## InGe₃O₆H₃ (R3m)
DFT (r2SCAN) results
computed smallest direct gap: 2.706 eV

## CS₂ (Pbcn), at 0.5 GPa
r2SCAN+D3(BJ) results
computed smallest direct gap: 3.030 eV

## Na₂TlNbO₄ (I4̄2m)
MS-PBEl results
computed smallest direct gap: 3.798 eV

## C₁₃H₁₆Ru (P2₁2₁2₁), at 8 GPa
DFT (LDA) results
computed smallest direct gap: 3.059 eV

## B-Ta₂O₅, +0.5% biaxial strain in the (001) plane
GW (G0W0@r2SCAN) results
computed smallest direct gap: 4.861 eV
experiment: unstrained Ta2O5 (Amm2): band gap 4.0 eV (powder, diffuse reflectance)

## BaScSnF (P4/nmm)
hybrid DFT (HSE06) results
computed smallest direct gap: 1.128 eV

## Hg₃Zn₂S₅ (I4̄m2), -0.5% uniaxial strain along [001]
hybrid DFT (HSE06) results
computed smallest direct gap: 1.285 eV
energy relative to the unstrained cell: 0.076 meV/atom
uniaxial stress, positive in tension: -0.194 GPa

## Tl₂SnF₂Cl₄ (C2/m), +2% biaxial strain in the (001) plane
RS-DDH results
computed smallest direct gap: 5.483 eV